First-principles data

compound  space group  system  method  IP [eV]  measured
PbSe2  Pa-3  (100) surface  r2SCAN+rVV10  4.53  -
KSbO₂ (010) surface  No. 15  -  r2SCAN+rVV10  4.06  -
cobalt iron oxide (CoFeO₃)  No. 62  (121) facet  r2SCAN+U  6.83  -
bismuth zinc aluminum sulfide (BiZnAlS₄)  No. 126  (110) facet  r2SCAN+rVV10  5.66  -
ZnBeMn₂Ga₄Mo₃O₁₆ (112̄0) surface  No. 156  -  r²SCAN  5.07  -
calcium zirconium tin nitride (Ca₉Zr₅Sn₄N₁₈)  No. 12  (110) facet  r2SCAN+rVV10  3.97  -
stannite-type AZTS (001) surface  -  -  r²SCAN  5.29  -
gallium aluminum phosphide (Ga₂AlP₃)  No. 51  (100) facet  r²SCAN  5.22  -
GaSb₃O₆ (210) surface  No. 14  -  r2SCAN+rVV10  5.98  -
NiCr₂O₇ (nickel(II) dichromate)  No. 14  (001) facet  r2SCAN+U  8.45  -
YAlTeO6  P-31c  (10-12) surface  r²SCAN  6.61  -
AgScSe2  Fd-3m  (100) surface  r²SCAN  5.34  -
gallium aluminum arsenide (Ga₂AlAs₃)  No. 36  (100) facet  r²SCAN  5.44  -
lithium gallium tin phosphide (LiGa₃SnP₄)  No. 160  (112̄0) facet  r2SCAN+rVV10  5.07  -
cesium titanium telluride (Cs₂TiTe₃)  No. 63  (201) facet  r2SCAN+rVV10  4.33  -
SrPtH3  C2/c  (001) surface  r2SCAN+rVV10  4.50  -
Bi₄WO₈Te (102) surface  No. 111  -  r²SCAN  5.46  -
P₂O₅ (phosphoric anhydride)  No. 91  (001) facet  r²SCAN  8.50  -
Ba3Sb2  Fddd  (010) surface  r²SCAN  3.32  -
wolframite-type ScNbO4  P2/c  (010) surface  r²SCAN  7.33  -
Be₂GeSiN₄ (010) surface  No. 31  -  r²SCAN  6.55  -
K3BaMn6Ga2As8  P-3m1  (10-10) surface  r²SCAN  3.10  -
Hf₂N₂Te (001) surface  No. 71  -  r²SCAN  5.66  -
ZrTi2N4  Fd-3m  (100) surface  r²SCAN  5.08  -
Lu2O2Te  P-3m1  (01-11) surface  r²SCAN  4.04  -
MgSe (magnesium selenide)  No. 194  (101̄0) facet  r2SCAN+rVV10  5.72  -
alpha-PbO2-type tin(IV) oxide (110) surface  No. 60  -  r²SCAN  7.46  SnO2 (rutile, P42/mnm): ionisation energy 8.5 eV
Ge₂Te₃ (0001) surface  No. 162  -  r2SCAN+rVV10  5.55  -
rubidium rhenium oxide (Rb₃ReO₅)  No. 14  (010) facet  r²SCAN  3.90  -
BeAlAsTe (112̄0) surface  No. 186  -  r²SCAN  5.63  -
NiGa2O4  Imma  (001) surface  r2SCAN+U  8.09  -
cadmium nickel oxide (Cd₂NiO₄)  No. 12  (100) facet, treated as non-magnetic  r2SCAN+U  5.27  -